An isolated sheet of PtSnNb2S8 (Pm) (1L) was studied in HSE06, where its theoretical band-gap energy equals 0.00 eV. Yb3AuIn3Ge2 (10-10) (P-62m) (18.9 Å thin film) was studied in PBEsol, where its surface energy γ equals 0.93 J m⁻². TiHfZr7 (P-6m2) was studied in BLYP (remark: doubtful: it includes the strain energy of another functional's geometry), where its E_form equals 0.04 eV atom⁻¹. Cd at the Ca position (CdCa) in CaCu3 (R-3m) (1/8 substitution) was studied in r²SCAN, where its density of states within about 0.4 eV of the Fermi energy equals 0.375 states/eV per atom. TaAu4 (I4/mmm) was studied in HSEsol, where its theoretical band-gap energy equals 0.00 eV. Within PBEsol, the (11-20) surface of Cd3Zn2S2Se3 (R3m) (4.1 Å film) is found to have an E_vac − E_VBM of 5.88 eV. Within PBEsol, W at the Zr position (WZr) in tetragonal ZrO2 (1/8 substitution) is found to have a net spin magnetic moment per cell of 2 μB and a largest single-site spin moment (m_max) of 1.471 μB. Within SevenNet-l3i5 (machine-learned potential), Li at the Zn position (LiZn) (site 2 of 5) in CaYZn10 (Pmmm) (1/20 substitution) is found to have a substitution energy of -0.07 eV. orthorhombic LuAlO3 was studied in r²SCAN, where its volume per atom equals 9.9 Å³ per atom. TaNbMo12 (R-3) was studied in PET-OMat-S (machine-learned potential), where its volume per atom equals 16.1 Å³ per atom. The (101) surface of AuCu8 (I4/mmm) (9.9 Å film) was studied in PBEsol+D3(BJ), where its vacuum work function equals 4.59 eV. Within r²SCAN, a neutral Te-on-Cd antisite (TeCd) (site 1 of 4) in Cd4Zn3SeTe6 (R3m) (42-site supercell) is found to have an avg. 1NN radial relaxation around the defect (+ outward, − inward) of 0.168 Å and a greatest distance moved by any host atom of 0.393 Å. Cd2Sn2P3Sb (C2) was studied in HSE06, where its theoretical band-gap energy equals 0.77 eV. Within DD-r2SCANH, Ge substituting for Al in Ca2Al2Se5 (P-3m1) (1 in 8) (remark: doubtful) is found to have a net spin magnetic moment per cell of 0.500 μB and a largest single-site spin moment (m_max) of 0.097 μB. Within LAK, an isolated sheet of ScSb3Se4Te2 (remark: doubtful) is found to have an E_vac − E_VBM of 5.78 eV. H at the O position (HO) (6-fold site) in tetragonal SrTiO3 (1/24 substitution) was studied in MS0 (remark: doubtful: the moment doesn't fit the electron count, so bands are partly filled on this k-mesh), where its net spin magnetic moment per cell equals 0.648 μB and its largest single-site spin moment (m_max) equals 0.116 μB. Within r²SCAN, NaSmSe2 (11-20) (R-3m) (4.2 Å thin film) is found to have a largest single-site spin moment (m_max) of 5.069 μB. Within r2SCAN+D3(BJ), a sheet of InSnSe3 (P-31m) (2 layers) is found to have a cleaving energy of 0.27 J m⁻². V2NbTa2C5 (R-3m) was studied in r²SCAN, where its a equals 3.094 Å and its c-axis lattice parameter equals 37.30 Å. Within r²SCAN, a neutral missing Cl atom (VCl) in Rb2PdF2Cl2 (Pmm2) (28-site supercell) is found to have an avg. 1NN radial relaxation around the defect (+ outward, − inward) of 0.027 Å and a greatest distance moved by any host atom of 0.193 Å. Within r2SCAN+D3(BJ), Nb2WVS8 (Pmm2) (remark: doubtful) is found to have a net spin moment of 0.20 μ_B/atom. CdHg4Se2Te3 (11-20) (R3m) (4.5 Å thin film) was studied in r²SCAN, where its theoretical band-gap energy equals 1.57 eV. YZrPSe (R3m) was studied in r²SCAN, where its density of states within about 0.4 eV of the Fermi energy equals 0.327 states/eV per atom. Measurements on undoped Cs2AgFeCl6 (Fm-3m) find a band gap of 1.55 eV. A neutral Ag interstitial in Cs2AgFeCl6 (Fm-3m) (40-atom cell) was studied in r²SCAN (remark: not the ground state), where its theoretical largest energy gap near the Fermi level equals 0.371 eV and its theoretical E_LUMO − E_HOMO equals 0.000 eV.